Computed values

Crystal & Space group & System & measured & Method & Remark & Result \\
\hline
BaB2C2 & I4/mcm & at 300 K & - & r²SCAN & - & wavenumber below which modes carry 50% of the heat in a polycrystal with 100 nm grains 298 cm-1; wavenumber below which modes carry 90% of the heat in a polycrystal with 100 nm grains 634 cm-1 \\
CuZnPtO$_4$ & Imma, #74 & - & - & r²SCAN & - & Pt rms displacement from equilibrium along a, ⟨u_a²⟩^(1/2), at 298 K 0.059 Å; Pt rms displacement from equilibrium along b, ⟨u_b²⟩^(1/2), at 298 K 0.049 Å; rms thermal displacement of Pt atoms parallel to c at 298 K 0.058 Å; O rms displacement from equilibrium along a, ⟨u_a²⟩^(1/2), at 298 K 0.076 Å; O rms displacement from equilibrium along b, ⟨u_b²⟩^(1/2), at 298 K 0.069 Å; rms thermal displacement of O atoms parallel to c at 298 K 0.081 Å \\
Ba$_7$Pd(BO$_3$)$_6$ & R$\bar{3}$, #148 & holes & - & r²SCAN+SOC & The holes are so heavy that they may hop rather than move in bands, which the calculation assumes & S (900 K, doping 1e+18 cm⁻³) 824 uV/K; S (900 K, doping 1e+19 cm⁻³) 625 uV/K; S (900 K, doping 1e+20 cm⁻³) 427 uV/K; S (900 K, doping 1e+21 cm⁻³) 228 uV/K \\
KInO & C2/m, #12 & - & - & r²SCAN+rVV10 & - & ΔH$_f$ -1.3 eV atom⁻¹ \\
Bi$_2$Ru$_2$O$_7$ & Fd$\bar{3}$m, #227 & - & - & r²SCAN & - & volume 13 Å3/atom \\
chalcopyrite InGaAs$_2$ & - & - & - & r²SCAN+SOC & The undoped crystal's own electrons and holes change the coefficient by 10 μV/K or more up to 10¹⁸ per cm³ at 600 K and up to 10¹⁹ at 900 K, and the second set's often at heavier doping and lower temperature too. Those values, of which some even have their sign reversed, hang on the gap, and on giving electrons and holes the same relaxation time. r2SCAN usually makes a gap too narrow. HSE06 gives these bands a gap of 0.80 eV & σ$_{aa}$/τ at zero doping and T = 300 K 0.00024 ×10¹⁸ per Ω m s; σ$_{aa}$/τ at zero doping and T = 600 K 0.044 ×10¹⁸ per Ω m s; σ$_{aa}$/τ at zero doping and T = 900 K 0.30 ×10¹⁸ per Ω m s; intrinsic electrical conductivity in the c direction divided by the relaxation time at 300 K 0.00024 ×10¹⁸ per Ω m s; intrinsic electrical conductivity in the c direction divided by the relaxation time at 600 K 0.045 ×10¹⁸ per Ω m s; intrinsic electrical conductivity in the c direction divided by the relaxation time at 900 K 0.31 ×10¹⁸ per Ω m s \\
ZnHfN$_2$ & P3m1, #156 & - & - & r²SCAN & - & P$_{sp}$ 61.8 μC/cm2; upper limit of the energy barrier to polarisation reversal 87.4 meV/atom; polar well depth ΔE per atom (upper bound) 87.4 meV/atom; ideal polarisation reversal field (upper limit) 31.2 MV/cm; energy of the nonpolar reference structure relative to the polar phase 87.4 meV/atom \\
Ag$_2$CdSiTeS$_3$ & Cm, #8 & - & - & r²SCAN & - & total (electronic + ionic) dielectric constant 10 \\
Cd$_2$BeO$_3$ & Cmc2$_1$, #36 & - & - & r²SCAN & - & largest component of the Pockels tensor 3.25 pm/V; largest product of the cubed refractive index and the Pockels coefficient 32.0 pm/V; max. EO figure of merit n³r/ε$_r$ (ε$_r$ parallel to the field) 2.27 pm/V \\
SrCo(SeO$_4$)$_2$ & R$\bar{3}$, #148 & - & - & r²SCAN+U & - & rms thermal displacement of O atoms parallel to c at 298 K 0.117 Å; square root of the mean-square displacement (MSD) of O along an axis normal to c at 298 K 0.106 Å \\
VIrGe & F$\bar{4}$3m, #216 & - & - & r²SCAN & - & position of the strongest infrared absorption band 235 cm-1; infrared intensity I$_{IR}$ of the strongest IR-active phonon 2120 km/mol; total infrared intensity 2145 km/mol; frequency of the highest polar LO mode 290 cm-1 \\
K$_2$NaNiF$_6$ & I4/mmm, #139 & - & - & HSE06 & - & electronic dielectric constant 2.18; refractive index (RI) 1.48; optical birefringence 0.026; below-bandgap Fresnel reflectance 0.037; electronic polarizability 9.15 Å³ per formula unit \\
CsAlBP$_2$O$_8$(OH) & P2$_1$/c, #14 & - & - & r²SCAN & - & isochoric specific heat capacity (298 K) 0.582 J/g·K \\
Cu$_2$CdSnTe$_3$Se & Cm, #8 & - & - & r²SCAN+rVV10 & - & average frequency weighted by the Cu partial VDOS 121 cm-1; average frequency weighted by the Cd partial VDOS 96 cm-1; average frequency weighted by the Sn partial VDOS 130 cm-1; average frequency weighted by the Te partial VDOS 114 cm-1; average frequency weighted by the Se partial VDOS 148 cm-1 \\
BaYZn$_3$GaO$_7$ & P6$_3$mc, #186 & - & - & r²SCAN & has imaginary modes; without LO-TO splitting & maximum zone-center phonon frequency (no LO-TO splitting) 685 cm-1 \\
alpha-LiGaO2 & R-3m & - & LiGaO2 (Pna21): electronic permittivity = 2.931 (along b, ellipsometry), refractive index = 1.7289 (single crystal, at 660 nm, least principal value) & HSE06 & - & electronic dielectric constant 3.38; refractive index (RI) 1.84; optical birefringence 0.140; below-bandgap Fresnel reflectance 0.087; electronic polarizability 3.72 Å³ per formula unit \\